Calculated properties

We ran HSE on Na₂SrSnS₄ [I4̄2m, no. 121] and found that its computed band gap is 3.19 eV. In the lab, Na2SrSnS4 (R3c) shows a band gap of 3.12 eV (powder, optical absorption edge). When MgHgSe₂ [I4̄2d, no. 122] is calculated with HSE, the energy of formation is -0.85 eV per atom. When CdPb2I6 [C2/m] is calculated with DFT-LDA, the volume is 37.8 Å³ per atom. We ran DD-r²SCANH on Cs₂HgClBr₃ [Immm, no. 71] (-1% biaxial strain parallel to (100)) and found that its computed smallest direct gap is 4.365 eV. We ran HSE on CaLaCeZn [I4/mmm, no. 139] (remark: doubtful: it relaxed to a cell whose proportions differ from the given one's by over 8%) and found that its net moment is 0.27 μB per atom. We ran GGA-PBEsol on BaCaS₂ [R3̄m, no. 166] and found that its volume is 26.9 Å³ per atom. We ran r²SCAN+SOC on TaTi2W3 [Amm2] and found that its density of states within about 0.2 eV of the Fermi level is 1.210 states/eV per atom. When InBiSe [P21/m] is calculated with HSE06+D3(BJ) (remark: without LO-TO splitting), the top optical phonon is 219 cm⁻¹. We ran r²SCAN+D3(BJ) on CaThI₄Br₂ [C2, no. 5] and found that its highest zone-centre vibration of the computed cell is 208.2 cm⁻¹ and its energy of mixing from CaThI6 and CaThBr6 in the C2/m structure is 9.182 meV/atom. When V₆CuAu [Pm3̄, no. 200] is calculated with r²SCAN, the spin polarisation near the Fermi level is 32.37 % and the largest spin moment on one atom is 0.375 μB. We ran GGA-PBEsol on Pb₂Sn₂Se₂STe [Cm, no. 8] (remark: without LO-TO splitting) and found that its top optical phonon is 166 cm⁻¹. We ran r²SCAN+D4 on InGa₂AlAs₄ [Amm2, no. 38] (under uniaxial strain of -2% in the [100] direction) and found that its volume is 23.6 Å³ per atom. We ran r²SCAN+SOC on Ru₂C [Pnnm, no. 58] and found that its density of states within about 0.4 eV of the Fermi level is 0.916 states/eV per atom. When SrSnS₂ [P4/mmm, no. 123] is calculated with HSEsol, the computed band gap is 0.19 eV. When Au3InSnBi [R3] is calculated with HSE, the bulk modulus is 78 GPa. We ran B3PW91 on Au2ZnSnTe4 [I-4] and found that its volume is 31.8 Å³ per atom.